DFT results

With SevenNet-0 (machine-learned potential), we obtain for V2CGe (P63/mmc) a formation energy per atom of -0.6 eV per atom.
Calculations on Ca2AgInTe4 (I-42m) with HSE06 yield an electron effective mass of 0.21 m_0.
Calculations on MnO (manganese(II) oxide) (Cmc21) (-1% equibiaxial strain in (001)) with TASK yield a largest local magnetic moment (spin contribution) of 4.482 μB. Experimentally, unstrained MnO (rock-salt, Fm-3m) has an ordered moment of 4.7 μB (for Mn).
With DD-PBE0+SOC, we obtain for CaIn2O4 (Cmcm) a calculated minimum vertical band gap of 3.904 eV. In experiments on CaIn2O4 (Pnma), the band gap is 3.2 eV (powder, approximate, RuO2-loaded photocatalyst).
Calculations on Ba2SrCaO4 (P2/m) with r2SCAN (remark: without LO-TO splitting) yield a top zone-centre optical mode of 438 1/cm.
Calculations on full-Heusler MnCo2Sn (+3% equibiaxial strain in (001)) with PBEsol yield a mean atomic volume of 13 Å³/atom. As measured, unstrained MnCo2Sn (Fm-3m) has a volume of 13.57 Å³/atom (diffraction).
Calculations on MgZn3Hg2S5Se (Cm) with r2SCAN yield a mean atomic volume of 23 Å³/atom.
With PBEsol+D3, we obtain for Te2As2Se (R-3m) (remark: without LO-TO splitting) a top zone-centre optical mode of 221 1/cm.
With r2SCAN, we obtain for ZnS (zinc sulfide) (P63mc) (+2% equibiaxial strain in (0001)) a lowest zone-center optical phonon frequency (negative if imaginary) of 18.19 1/cm, a mean clamped-ion dielectric constant of 5.433, a static refractive index n(0) averaged over directions of 2.331 and a linear birefringence (e-ray index minus o-ray index) of -0.029. When unstrained ZnS (cubic, F-43m) is measured, the refractive index is 2.3 (at 1060 nm, 298 K). When unstrained ZnS (phase not stated) is measured, the electronic permittivity is 5.13 (square of refractive index). When unstrained ZnS (wurtzite, P63mc) is measured, the size of the birefringence is 0.02.
With r2SCAN+SOC, we obtain for AuZn2Ga (R3m) (remark: doubtful) a ⟨vF⟩ of 11.94 10⁵ m/s.
Calculations on InAlO3 (R3m) with SevenNet-0+D3(BJ) (machine-learned potential) yield a lowest zone-center optical phonon frequency (negative if imaginary) of 170.8 1/cm.
Calculations on YGaO2Te (P4mm) with TM yield a mean atomic volume of 18 Å³/atom.
Calculations on Cd3HgSe4 (R3m) with HSE06 yield a mean atomic volume of 29 Å³/atom.
With optB86b-vdW, we obtain for Cu2AlBS4 (I-4) (+1.6% biaxial strain in the (001) plane, other dimensions held) a calculated minimum vertical band gap of 1.943 eV.
With PBEsol, we obtain for SrPtCu (P-6m2) a DOS near EF (about ±0.2 eV) of 0.387 states/eV per atom, a ⟨vF⟩ of 6.563 10⁵ m/s, a G_VRH of 30.21 GPa, a VRH-averaged elastic modulus E of 79.78 GPa, a second-order elastic constant C11 of 145.5 GPa and a second-order elastic constant C12 of 86.80 GPa.
With TASK, we obtain for RbNaZn2As2 (P-3m1) an electron effective mass of 0.12 m_0.
With PBEsol+D3, we obtain for SnSe2O6 (P21/c) (-1.2% equibiaxial strain in (100)) a calculated minimum vertical band gap of 3.687 eV.
With PBEsol, we obtain for Ta2O5 (tantalum pentoxide) (Pmmn) a lowest zone-center optical phonon frequency (negative if imaginary) of 14.95 1/cm, a lattice thermal conductivity (κxx + κyy + κzz)/3 at room temperature of 13.00 W/(m K) and a direction-averaged lattice contribution to the thermal conductivity at room temperature with every element isotopically pure of 13.01 W/(m K). When Ta2O5 (phase not stated) is measured, the thermal conductivity is 0.2 W/(m K) (thin film coating, photothermal displacement).
Calculations on V4Cr (I4/m) with HSEsol yield a calculated bandgap of 0.0 eV.
With PET-MAD-S 1.6 (machine-learned potential), we obtain for Bi2O2S (bismuth oxysulfide) (Pnnm) (ε_[001] = +1%, uniaxial) (remark: without LO-TO splitting) a top zone-centre optical mode of 534 1/cm.
With OFR2, we obtain for BaBO3 (P1) (P = 3 GPa) a calculated bandgap of 3.5 eV.
Calculations on Lu2PtAg (P4/mmm) with PBEsol (remark: without LO-TO splitting) yield a top zone-centre optical mode of 135 1/cm.
With HSE06, we obtain for SnSi6C (Pm) a formation energy per atom of 0.3 eV per atom.
Calculations on Na2O (sodium oxide) (Pnma) with r2SCAN yield a formation energy per atom of -1.3 eV per atom. Experimentally, Na2O (Fm-3m) has a formation enthalpy of -414.22 kJ/mol (298.15 K).
With HSE06, we obtain for LiPd2Au9 (P-3m1) (remark: without LO-TO splitting) a top zone-centre optical mode of 276 1/cm.
With PBEsol, we obtain for Hf3TiCN3 (P4/mmm) a DOS near EF (about ±0.2 eV) of 0.307 states/eV per atom, a G_VRH of 181.4 GPa, a VRH-averaged elastic modulus E of 445.2 GPa, a second-order elastic constant C11 of 518.4 GPa, a second-order elastic constant C12 of 215.4 GPa and a second-order elastic constant C13 of 107.5 GPa.
Calculations on InGa3Te3Se (P3m1) (under biaxial strain of +1.5% in the (0001) plane, other dimensions fixed) with DSH yield a calculated bandgap of 1.3 eV.
With HSE06, we obtain for V2S3 (R-3c) (at 2 GPa) a mean atomic volume of 15 Å³/atom.
Calculations on CaLaBiTe (R3m) with PET-OMAD-S (machine-learned potential) (remark: without LO-TO splitting) yield a top zone-centre optical mode of 156 1/cm.
Calculations on WMoRh2 (P4/mmm) with PBEsol yield a K0 of 310 GPa.
Calculations on Cd2SnSiP4 (I-4) (+2.4% biaxial strain in the (110) plane) with r2SCAN (remark: without LO-TO splitting) yield a top zone-centre optical mode of 441 1/cm.
Calculations on LaFeCo2 (R-3m) with r2SCAN yield a formation energy per atom of 0.0 eV per atom.